DFT results

| compound | symmetry | case | lab value | method | result |
|---|---|---|---|---|---|
| hcp Sn | P63/mmc, no. 194 | started as hcp | Sn (I41/amd): volume = 27.05 Å³/atom (diffraction) | TPSS | volume per atom 26.9 Å³/atom |
| SnSSe | Cm, no. 8 | - | - | r²SCAN | computed lowest direct bandgap 1.107 eV |
| Sc5Al2Sb7 | C2/m | - | - | SevenNet-l3i5 (machine-learned potential) | Voigt–Reuss–Hill shear modulus 17.10 GPa; polycrystalline Young's modulus (Hill) 46.39 GPa; polycrystalline Poisson's ratio ν (Hill average) 0.357; polycrystalline longitudinal sound velocity 3.805 km/s; aggregate shear-wave velocity VS 1.796 km/s; θD from elastic constants 205.0 K |
| InAlP2 | R3m, no. 160 | -2% biaxial strain in the (0001) plane | In0.5Al0.5P (zincblende random alloy, F-43m): smallest direct gap = 2.6 eV (film, low-temperature optical absorption) | r²SCAN | computed lowest direct bandgap 1.610 eV |
| Hf3Co2Si3 | Cmcm | +1% biaxial strain in the (001) plane | - | PET-MAD-S 1.6 (machine-learned potential) | strain-induced change in total energy 2.961 meV per atom; average in-plane stress (tensile positive) 3.153 GPa |
| CaCr2Nb2O9 | Aea2, no. 41 | - | - | r²SCAN | computed E_CBM − E_VBM over the mesh k-points only (may exceed the true Eg, taken as 0 if below 0.1 eV) 1.05 eV |
| Fe2CoNi | P2/m | -2.4% biaxial strain in the (100) plane, other dimensions held | - | PBE | density of electronic states g(E) within roughly 0.2 eV on either side of the Fermi level 0.951 states/eV per atom; DOS spin polarization near EF -64.71 %; maximum atom-resolved spin moment 2.553 μ_B; strain-induced change in total energy 21.35 meV per atom; average in-plane stress (tensile positive) -12.84 GPa |
| SnCdSSe | - | sheet, +1.6% biaxial strain in its plane | - | PET-OMat-S (machine-learned potential) | strain-induced change in total energy 1.698 meV per atom; average in-plane stress (tensile positive) 0.337 N/m |
| LaEuO3 | P3m1 | - | - | MACE-MPA-0 (machine-learned potential) | formation energy -3.22 eV per atom |
| YNiBi | F-43m, no. 216 | on the lattice of YPdBi | - | PBE | average nearest-neighbour interatomic distance 2.912 Å; ⟨d⟩ from the Ni site to its 8 NNs 2.912 Å |
| MgSiP2 | I-42d, no. 122 | on the lattice of MgSiAs2 | unstrained MgSiP2 (I-42d): band gap = 2.2 eV | PBE0@PBE | computed band gap 2.85 eV |
| rock-salt SnAs | - | - | - | PBE | bulk modulus K 64 GPa |